Simulation summary

We ran r2SCAN on Ca replacing Cr (CaCr) in chromium gallium carbide MAX phase (1 in 16) (remark: doubtful) and found that its density of states within about 0.4 eV of the Fermi level is 0.562 states/eV per atom, its spin polarisation near the Fermi level is 35.89 %, its net spin moment of the cell is 16.42 μB and its largest spin moment on one atom is 2.324 μB.
When Si replacing P (SiP) in NaInP in C2/m, no. 12 (1 in 12) is calculated with PBEsol, the computed widest gap near the Fermi level is 0.281 eV and the computed gap between filled and empty levels is 0.000 eV.
We ran HSE06 on a neutral S-site vacancy (VS) in CaSO4 (calcium sulphate) in I4_1/a, no. 88 (24-atom cell, from the pure elements) (remark: doubtful: it includes the strain energy of another functional's geometry) and found that its formation energy is 9.58 eV.
We ran PBEsol on Y3RuAu2 in P4/mmm, no. 123 and found that its elastic constant C33 is 157.4 GPa, its elastic constant C44 is 39.99 GPa, its Poisson's ratio (Hill average) is 0.332, its longitudinal speed of sound in a polycrystal is 3.989 km/s, its transverse speed of sound in a polycrystal is 1.999 km/s and its elastic Debye temperature is 241.4 K.
When a neutral Ge interstitial (Ge_i) in SnGe11 in Pmm2, no. 25 (24-atom cell) is calculated with GFN1-xTB (tight binding), the density of states within about 0.4 eV of the Fermi level is 0.278 states/eV per atom.
When a neutral Cu-on-Ge antisite in CaCu2GaGe in Imm2 (25-atom cell) is calculated with MS-PBEl, the density of states within about 0.4 eV of the Fermi level is 0.405 states/eV per atom.
We ran r2SCAN+rVV10 on Pd6NiCu in P4/mmm and found that its density of states within about 0.4 eV of the Fermi level is 1.092 states/eV per atom, its spin polarisation near the Fermi level is -37.12 % and its largest spin moment on one atom is 1.085 μB.
We ran HSE06 on the (110) surface of Zr2CoGa in P21/m (9.1 Å film) and found that its work function is 4.57 eV.
When the (0001) Mg6Ir2Ag surface in P-3m1, no. 164 (8.5 Å film) is calculated with HSE12s, the work function is 3.24 eV.
We ran r2SCAN+SOC on Ag7Cu3 in P4/mmm, no. 123 (remark: doubtful: it includes the strain energy of another functional's geometry) and found that its formation energy is 0.04 eV per atom.
When 3R-silver indium oxide is calculated with HSE06, the computed widest gap near the Fermi level is 1.699 eV and the computed gap between filled and empty levels is 1.699 eV. Measurements on it find a band gap of 2.1 eV (3-layer polytype, powder, diffuse reflectance).
When the (110) Ba4PtAg2 surface in C2/m, no. 12 (13.5 Å film) is calculated with HSE12s (remark: doubtful: it includes the strain energy of another functional's geometry), the surface energy is 0.49 J/m².
We ran PBEsol on the (110) surface of HfCu2In in Fm-3m (4.5 Å film) and found that its work function is 4.25 eV.
When the (110) Mg2TiAu3 surface in P4/mmm, no. 123 (4.5 Å film) is calculated with r2SCAN, the work function is 3.98 eV.
We ran PBEsol on Rh replacing Mo (RhMo) in A15 trimolybdenum silicide (1 in 24) and found that its density of states within about 0.4 eV of the Fermi level is 0.541 states/eV per atom.
When Ag replacing W (AgW) in tetragonal barium tungstate (1 in 4) is calculated with r2SCAN (remark: doubtful), the substitution energy is 14.81 eV.
We ran HSE12 on Y3PtPd2In3 in P31m, no. 157 and found that its density of states within about 0.4 eV of the Fermi level is 0.509 states/eV per atom.
When Mn replacing B (MnB) in wurtzite boron phosphide (1 in 36) is calculated with HSE06, the computed widest gap near the Fermi level is 0.568 eV, the computed gap between filled and empty levels is 0.000 eV, the net spin moment of the cell is 4 μB and the largest spin moment on one atom is 3.570 μB. Experiment gives undoped BP (F-43m) a band gap of 2.0 eV (298 K).
When the (010) Sr2Sc2O5 surface in C2/m, no. 12 (6.2 Å film) is calculated with BLYP, the ionization potential is 3.63 eV.
When HfTi5CuTe2 in Amm2 is calculated with HSE06, the volume is 18.0 Å³ per atom.
We ran vdW-DF3-opt2 on the (10-11) ScCo6Ge4Si2 surface in P6/mmm, no. 191 (3.7 Å film) and found that its density of states within about 0.2 eV of the Fermi level is 0.829 states/eV per atom.
We ran r2SCAN on a neutral Hf-site vacancy (VHf) in HfTa5N6 in P-3m1, no. 164 (48-atom cell) and found that its mean outward shift of the defect site's first shell of neighbours is 0.016 Å and its largest shift of a host atom is 0.202 Å.
When the (101) Sc5CuZn4 surface in P4/mmm, no. 123 (9.6 Å film) is calculated with LDA, the work function is 3.70 eV.
When C substituting for N (next to 1 Al and 3 Ga) in InGa3Al2N6 in P31m (1 in 18) is calculated with LDA (remark: doubtful: the moment doesn't fit the electron count, so bands are partly filled on this k-mesh), the net spin moment of the cell is 0.857 μB and the largest spin moment on one atom is 0.119 μB.